Calculated properties

We ran EAM (force field) on TaW (R-3m, no. 166) and found that its energy relative to the Cmmm order is 6.940 meV/atom.
We ran DFT (PBE) on BaFe4B (Pnma) and found that its volume is 14.6 Å³/atom.
When orthorhombic BaTiO3 (uniaxially strained by +3% along [010]) is calculated with PET-OMat-S (machine-learned potential) (remark: without LO-TO splitting), the highest zone-center phonon frequency is 583 cm-1. Measurements on unstrained BaTiO3 (Amm2) find a highest zone-centre phonon of 532 cm⁻¹ (Raman scattering).
We ran PET-OMat-S (machine-learned potential) on Pt2Ni2GeSi3 (Pm, no. 6) (uniaxially strained by -1.5% along [100]) and found that its volume is 14.1 Å³/atom.
When AgInTe2 (P-4m2, no. 115) is calculated with DFT (PBEsol), the volume is 33.0 Å³/atom. Measurements on AgInTe2 (I-42d) find a volume of 33.02 Å³/atom (diffraction).
We ran r2SCAN meta-GGA on CuSe (F-43m, no. 216) and found that its bulk modulus is 77 GPa.
We ran DFT (PBE) on In3AlO6 (R3, no. 146) and found that its density is 6.524 g/cm³, its mean distance to the nearest neighbour is 2.015 Å, its lattice constant a is 5.381 Å, its lattice constant c is 14.23 Å and its mean distance from the In site to its 6 nearest neighbours is 2.213 Å.
When Ba2ScTaO6 (P4/mmm) (P4/mmm order with 67% unlike pairs) is calculated with MACE-MPA-0+D3(BJ) (machine-learned potential), the transverse speed of sound in a polycrystal is 3.718 km/s and the elastic Debye temperature is 507.2 K.
When a sheet of WSSe (in-plane strain: -0.75%, biaxial) is calculated with MS2 (remark: doubtful), the electron affinity is 3.98 eV.
We ran WC on NbNiSi4 (Amm2, no. 38) (under 4 GPa pressure) and found that its calculated band gap is 0.00 eV.
When AlInO3 (R3c, no. 161) is calculated with MACE-MPA-0 (machine-learned potential), the formation energy is -2.39 eV/atom.
When AlAg (Pm-3m, no. 221) is calculated with AM05 (remark: without LO-TO splitting), the highest zone-center phonon frequency is 196 cm-1.
We ran r2SCAN meta-GGA on Ba2ZrTiO6 (Fm-3m, no. 225) (under 5 GPa pressure) and found that its volume is 13.4 Å³/atom.
When V3Mo (Fm-3m, no. 225) is calculated with SevenNet-0 (machine-learned potential), the lowest optical phonon at the zone centre (negative if imaginary) is 130.7 cm⁻¹.
We ran DFT (PBEsol) on cubic HgF2 and found that its shear modulus (Hill average) is 16.26 GPa, its Young's modulus (Hill average) is 46.28 GPa, its elastic constant C11 is 149.7 GPa, its elastic constant C12 is 75.34 GPa and its elastic constant C44 is 8.64 GPa.
When InGa2Al2N5 (R3m, no. 160) (-1.6% isotropic strain within the (11-20) plane) is calculated with PET-OMat-S (machine-learned potential), the volume is 11.8 Å³/atom.
We ran DFT (PBEsol) on Sn2GeSiO8 (Cmmm, no. 65) (uniaxially strained by +1.5% along [010]) (remark: doubtful: the differences between the cells may be largely numerical noise or rounding) and found that its mean electron effective mass is 0.22 m_e.
When CdHgZnS3 (P3m1, no. 156) (-1% isotropic strain within the (0001) plane) is calculated with PBE+D3(BJ), the energy relative to the unstrained cell is 1.481 meV/atom and the mean in-plane stress, positive in tension is -0.973 GPa.
When MnCoPtNi (Pmmm, no. 47) (+1.5% isotropic strain within the (001) plane) is calculated with vdW-DF2, the density of states within about 0.2 eV of the Fermi level is 1.069 states/eV per atom, the mean Fermi velocity is 2.985 10⁵ m/s, the spin polarisation near the Fermi level is -55.81 %, the largest spin moment on one atom is 3.672 μB, the energy relative to the unstrained cell is 2.292 meV/atom and the mean in-plane stress, positive in tension is 2.083 GPa.
When Hf2S2TeSe (P3m1, no. 156) is calculated with optB88-vdW, the volume is 25.0 Å³/atom.
We ran rigid-ion Morse (force field) on ZrTiO4 (Cmmm, no. 65) (-0.5% isotropic strain within the (001) plane) and found that its volume is 11.5 Å³/atom.
We ran PET-MAD-S 1.6 (machine-learned potential) on YSc2N3 (P4/mmm, no. 123) and found that its bulk modulus is 168 GPa.
When Er3Mn2Ge3 (Cmcm, no. 63) is calculated with DFT (PBE), the formation energy is -0.62 eV/atom.
We ran DFT (PBEsol) on TaNbSb2O10 (Pm) (-1.5% biaxial strain in the (100) plane) and found that its lattice constant a is 3.901 Å, its lattice constant b is 3.770 Å, its lattice constant c is 12.84 Å, its density is 5.969 g/cm³, its mean distance to the nearest neighbour is 1.905 Å and its shortest distance from O to its first shell of neighbours is 1.843 Å.